Computed values

Compound	Space group	System	Functional	Result	measured
Cs2CoO3	Cmcm	-	r2SCAN+rVV10	E_f -1.50 eV atom⁻¹	-
CsSb	P41	-	HSEsol	calculated lowest direct bandgap 1.27 eV; density 4.12 g/cm^3	CsSb (P212121): band gap = 0.8 eV, density = 4.58 g/cm³ (X-ray)
FeOCl-type ZrNBr	-	-	r2SCAN+D4	E_exf per unit area 9.8 meV/Å^2; depth of the freestanding layer's conduction band minimum below the vacuum level 4.48 eV	-
NiMn(HF2)2F2	P21/c, No. 14	-	r2SCAN+U	calculated band gap Eg 3.46 eV	-
Mn2VSe3	P63/mcm	-	HSE	calculated band gap Eg 2.73 eV	-
AuCdSn	F-43m, No. 216	-	GGA-PBEsol	E_f -0.20 eV atom⁻¹	-
NpAlB4	Pbam	-	r²SCAN	E_f -0.47 eV atom⁻¹	-
Heusler-type Mn3Si	-	-	GGA-PBE	average volume per atom 11.2 A^3/atom	volume = 11.67 Å³/atom (diffraction)
NbMnH3	Cmcm, No. 63	-	r²SCAN	net magnetization 0.00 μ_B/atom	-
CuFeO(OH)2F	Cc, No. 9	-	r²SCAN	E_f -1.36 eV atom⁻¹	-
cotunnite-type MnF2	Pnma, No. 62	-	r2SCAN+U+rVV10	E_f -2.91 eV atom⁻¹	MnF2 (P42/mnm): formation enthalpy = -189 kcal/mol (298 K)
EuPo	Fm-3m, No. 225	-	r2SCAN+U, with Eu²⁺ and U = 5 eV	lowest empty 4f level in r2SCAN+U 9.0 eV; uppermost filled 4f level position calculated with r2SCAN + Hubbard U -1.3 eV	-
Mg2P2O7·3H2O	P1, No. 1	-	DD-r2SCANH	calculated band gap Eg 9.91 eV	-
Na2C2	C2/m, No. 12	start: r²SCAN	GW (G0W0@r2SCAN)	calculated band gap Eg 6.77 eV	-
CuVO3	C2/c, No. 15	-	GGA-PBE	density 0.84 g/cm^3; energy above the convex hull of competing phases 78 meV atom⁻¹; cohesion energy 5.32 eV atom⁻¹	-
Tl3HgCl5	Fm-3m	-	r2SCAN+rVV10	E_f -0.99 eV atom⁻¹	-